Computed values

| compound | symmetry | case | functional | calculated energy gap [eV] | lab value |
|---|---|---|---|---|---|
| SbS<sub>2</sub> | C2/c | - | PBE+D3(BJ) | 0.31 | - |
| C54 titanium disilicide | Fddd | at 12 GPa | DFT-PBEsol | 0.00 | TiSi2 (Fddd) at ambient pressure: band gap = 0 eV (a metal, no gap) |
| Ag<sub>4</sub>AsF | R-3m | at 2.5 GPa | DFT (r2SCAN) | 0.00 | - |
| K<sub>2</sub>Na<sub>2</sub>OI<sub>2</sub> | I4/mmm | +5.4% [100]/[001] shear strain | DFT (LDA) | 1.33 | - |